Computed values

compound; space group; system; functional; remark; top optical phonon [cm⁻¹]; measured
HfZrN₂; P6̄m2; -3.6% (0001) biaxial strain, out-of-plane dimension fixed; PET-MAD-S 1.6 (machine-learned potential); without LO-TO splitting; 700; -
In₃GaSe₃S; P3m1; -1.2% equibiaxial strain in (0001); PET-OMat-S+D3(BJ) (machine-learned potential); without LO-TO splitting; 285; -
MgB₂TiO₆; R3̄; -; MACE-MPA-0 (machine-learned potential); without LO-TO splitting; 1170; -
Hf₂Ag; I4/mmm; +3% (001) biaxial strain, out-of-plane dimension fixed; CHGNet 0.3.0 (machine-learned potential); "doubtful: it relaxed to a cell whose proportions differ from the given one's by over 8%; without LO-TO splitting"; 104; -
rock salt CsF; Fm3̄m; -; DFT-PBEsol; without LO-TO splitting; 115; CsF (Fm-3m): highest zone-centre phonon = 127 cm⁻¹ (film, far-infrared transmission)
Si₃Ge₅; Pmm2; -; PET-OMat-S (machine-learned potential); without LO-TO splitting; 449; -
RuSi₂; Fm3̄m; -; PET-MAD-S 1.6 (machine-learned potential); without LO-TO splitting; 254; -
TiO₂; Pnma; -; DFT-PBE; without LO-TO splitting; 983; TiO2 (rutile, P42/mnm): highest zone-centre phonon = 826 cm⁻¹ (single crystal, B2g mode)
SnGeO4; Cmmm; -; DFT-PBEsol; without LO-TO splitting; 774; -
ZrRu₂Nb₂N₅; Imm2; -; PET-OMat-S (machine-learned potential); without LO-TO splitting; 556; -
cubic CaF₂; -; -1% equibiaxial strain in (001); DFT-PBE; without LO-TO splitting; 319; unstrained CaF2 (fluorite, Fm-3m): highest zone-centre phonon = 323 cm⁻¹ (single crystal, 300 K, Raman spectroscopy)
O3-NaScO₂; -; -1.5% equibiaxial strain in (0001); DFT-PBEsol; without LO-TO splitting; 542; -